Simulation summary

Sb2Te3 in R-3m, +3% biaxial strain in the (0001) plane
functional: r2SCAN+rVV10
volume per atom: 34 Å3/atom
lab value: unstrained Sb2Te3 (R-3m): volume 31.97 Å³/atom (302 K, diffraction)

TiVSi4 in #13, -2% uniaxial strain along [100]
functional: LDA
volume per atom: 13 Å3/atom

CaZnPI in R3m
functional: GGA-PBE
volume per atom: 29 Å3/atom

Sr2SeSO2 in R3m
functional: GGA-PBEsol
volume per atom: 21 Å3/atom

rock-salt RbBr in Fm-3m, at 1 GPa
functional: r²SCAN
volume per atom: 39 Å3/atom
lab value: RbBr (Fm-3m) at ambient pressure: volume 40.65 Å³/atom (diffraction)

CdHgMg2Se4 in #25
functional: GGA-PBE
volume per atom: 28 Å3/atom

GeSi4 in #160
functional: GGA-PBEsol
volume per atom: 21 Å3/atom

α-TiO, -1% biaxial strain in the (001) plane
functional: r²SCAN
volume per atom: 11 Å3/atom
lab value: unstrained TiO (C2/m): volume 10.80 Å³/atom (diffraction)

B2 TiRu in Pm-3m, +1.2% uniaxial strain along [110]
functional: PW91
volume per atom: 15 Å3/atom
lab value: unstrained TiRu (Pm-3m): volume 14.42 Å³/atom (diffraction)

LiAg3 in #139, +1% biaxial strain in the (001) plane
functional: GGA-PBEsol
volume per atom: 16 Å3/atom

IrRh in #47, -1% uniaxial strain along [001]
functional: GGA-PBE
volume per atom: 14 Å3/atom

HfZr3C4 in #12, -3% biaxial strain in the (010) plane
functional: RPBE
volume per atom: 13 Å3/atom